First-principles data

According to GGA-PBEsol, Sr2Mg2SiGe (space group P4mm, No. 99) has an electronic DOS in a window of about ±0.4 eV centered on the Fermi energy of 0.168 states/eV per atom.

According to TM, Cd substituting for Zn (site 2 of 3) in Ca6Zn5Ga (space group C2/m) (1 in 15) has an electronic DOS in a window of about ±0.4 eV centered on the Fermi energy of 0.613 states/eV per atom.

According to r²SCAN, Zn substituting for Pd in PdSe2 (space group Pa-3) (1 in 8) has an electronic DOS in a window of about ±0.4 eV centered on the Fermi energy of 0.534 states/eV per atom.

According to LDA, Ba2IrO4 (space group I4/mmm, No. 139) has an electronic DOS in a window of about ±0.4 eV centered on the Fermi energy of 0.497 states/eV per atom.

According to optB88-vdW, silver at the titanium position in D022 titanium trialuminide (space group I4/mmm, No. 139) (substituted fraction x = 1/16) has an electronic DOS in a window of about ±0.4 eV centered on the Fermi energy of 0.449 states/eV per atom.

At the r2SCAN+D3(BJ)-ATM level, Rh2PdZn9 (space group P4/mmm, No. 123) shows an electronic DOS in a window of about ±0.4 eV centered on the Fermi energy of 0.369 states/eV per atom.

At the r2SCAN+rVV10 level, In substituting for Sc (site 1 of 2) in Sc6SnSe5 (space group C2/m) (1 in 24) shows an electronic DOS in a window of about ±0.4 eV centered on the Fermi energy of 0.499 states/eV per atom.

At the HSE06 level, ScFeGe (space group P4/nmm, No. 129) shows an electronic DOS in a window of about ±0.4 eV centered on the Fermi energy of 0.345 states/eV per atom, a spin polarization P close to the Fermi level of -43.67 % and a maximum local spin moment of 2.987 μ_B. As measured, ScFeGe (hexagonal Fe2P-type, P-62m) has an ordered moment of 0.53 μB (single crystal, for Fe, 4 K, single-crystal neutron diffraction).